First-principles data

Formula	Space group	Case	Method	Volume [Å³ per atom]	measured
zinc-blende ZnSe	F-43m	+2.4% uniaxial strain along [110]	MACE-MPA-0 (machine-learned potential)	24.0	unstrained ZnSe (F-43m): volume 22.55 Å³/atom (diffraction)